Computed values

PET-MAD-S 1.6 (machine-learned potential) predicts that PbTiO2S (#99) (at 10 GPa) has a volume of 15 Å³ per atom.
DFT (PBE) predicts that MgZn2-type ZrOs2 (at 4.5 GPa) has a volume of 17 Å³ per atom. In the lab, ZrOs2 (P63/mmc) at ambient pressure shows a volume of 16.57 Å³/atom (diffraction).
MACE-MPA-0 (machine-learned potential) gives ZrNbO4 (P4/mmm) a formation energy of -2.9 eV per atom.
DFT (PBEsol) predicts that the nickel tin antimonide Ni3Sn2Sb2 (#12) (on the lattice of Ni3Sn2Bi2) has a density of states within about 0.2 eV of the Fermi level of 0.469 states/eV per atom.